DFT results

Q: What does an optimally tuned hybrid with spin-orbit coupling give for Ag2GaBSe4 (space group I-4)?
A: The calculated E_gap is 2.22 eV.

Task: estimate the r2SCAN meta-GGA result for Ti₂SnO₆ (space group P4₂/mnm).
Answer: magnetization M 0.00 μ_B/atom

Task: estimate the r2SCAN meta-GGA result for the (114) face of Tb₃Cu₄Ge₄ (space group Immm).
Answer: E_surf 1.39 J m-2

Task: estimate the derived from HSE06, and from the study of self-trapping (r2SCAN+rVV10, with the carrier's self-interaction removed), with any spin-orbit correction result for K₂Se₂O₇ (space group C2/c).
Answer: calculated energy gap, corrected for any spin-orbit coupling, minus the depth of the self-trapped hole (STH) state measured from the VBM 2.88 eV

Q: What does a learned potential (on structures that it relaxed and DFT didn't) give for ordered inverse spinel Mn₂TiO₄ (ion: H, by: interstitial, directions: 3)?
A: The MLIP hydrogen interstitial migration energy for three-dimensional diffusion is 0.541 eV.

Q: What does GGA-PBEsol give for Hf₂BN (space group Cmcm)?
A: The calculated E_gap is 0.00 eV.

Task: estimate the HSE06 hybrid DFT result for CuCd₂InS₄ (space group I-42m).
Answer: calculated min. direct gap 1.46 eV and calculated E_g^SOC 1.45 eV

Q: What does G0W0 with spin-orbit coupling give for BiVO4 (space group Pbcn)?
A: The calculated E_gap is 3.80 eV.

Q: What does r2SCAN (on a learned potential's structures, which DFT didn't relax again where its forces were small, with any size correction from that potential's own relaxations) give for Ca₂SnO₄ (space group Pbam)?
A: The migration energy E_m of Cu_i along the easiest route is 0.519 eV.

Measurements on Sr2TiO4 (I4/mmm) find a band gap of 3.25 eV (powder, photoelectrochemical photocurrent spectrum).
Task: estimate the HSE06 hybrid DFT result for Sr₂TiO₄ (space group Pbam).
Answer: calculated min. direct gap 4.27 eV and calculated E_g^SOC 4.27 eV

Task: estimate the the study of a defect (r2SCAN+rVV10, against HSE06's band edges) result for a vanadium dopant on an indium site in BaIn₂Se₄ (space group Fddd).
Answer: defect formation energy for a midgap Fermi level, minimized over the allowed atomic chemical potentials 0.63 eV

Measurements on TlAlSiO4 (phase not stated) find a refractive index of 1.78 (at 589 nm, middle principal value).
Task: estimate the r2SCAN, of the electrons alone, at long wavelengths result for TlAlSiO4 (space group P21/c).
Answer: Δn 0.031 and index of refraction (n) 1.770

Task: estimate the RPBE result for the (130) face of Ta₃SiC (space group Cmcm).
Answer: E_ad of N using RPBE -1.44 eV

Task: estimate the r2SCAN meta-GGA result for Mg₃ZnSe₄ (space group P-43m).
Answer: elastic shear modulus 20 GPa and E-modulus 53 GPa

Q: What does r2SCAN meta-GGA give for CrNb7Si8O32 (space group I-42m)?
A: The magnetization M is 0.19 μ_B/atom.

As measured, PbS (Fm-3m) has an ionisation energy of 5 eV (photoemission threshold).
Q: What does r2SCAN+rVV10 give for the (100) face of PbS (space group Pnma)?
A: The VBM depth below vacuum is 4.67 eV.

Task: estimate the r2SCAN+rVV10 result for Tl₂CdSiTe₄ (space group I-42m).
Answer: volume 31.5 A^3/atom

Task: estimate the r2SCAN meta-GGA result for Li2ZnGeS4 (space group Pc).
Answer: magnetization M 0.00 μ_B/atom

Q: What does r2SCAN+rVV10 give for a neutral Te vacancy in CaBi2Te4 (space group R-3m)?
A: The vacancy-induced change in total magnetic moment is 0.00 μB.

Task: estimate the r2SCAN meta-GGA result for Sc2HfTaN4 (space group P-6m2) (remark: the magnetic order is undecided).
Answer: max. atomic moment 0.13 μB, magnetization 0.07 T and absolute spin polarisation at the Fermi level 42 %

Task: estimate the rev-vdW-DF2 result for TlScO₂ (space group Pmmn).
Answer: theoretical density 7.03 g/cm3 and decomposition energy ΔE_d (compound minus competing phases) 31 meV per atom

Task: estimate the r2SCAN meta-GGA result for the (110) face of tetragonal MoGe₂ (slab: large).
Answer: N adsorption energy (r2SCAN) -0.16 eV, O adsorption energy (r2SCAN) -0.56 eV and difference in adsorption energies (N minus O) at the r²SCAN level 0.401 eV

Task: estimate the r2SCAN meta-GGA result for La3HfBi5 (space group P63/mcm).
Answer: theoretical density 9.85 g/cm3, decomposition energy ΔE_d (compound minus competing phases) -32 meV per atom, cohesive energy (E_coh) 4.25 eV atom⁻¹ and electronic density of states at the Fermi level N(E_F) 0.33 per eV per atom

Q: What does the study of doping limits (r2SCAN, against HSE06's band edges) give for Ag₂CdGeTe₃Se (space group P1)?
A: The p-type doping limit above the VBM is 0.16 eV and the n-type Fermi-level limit below E_C is 0.188 eV.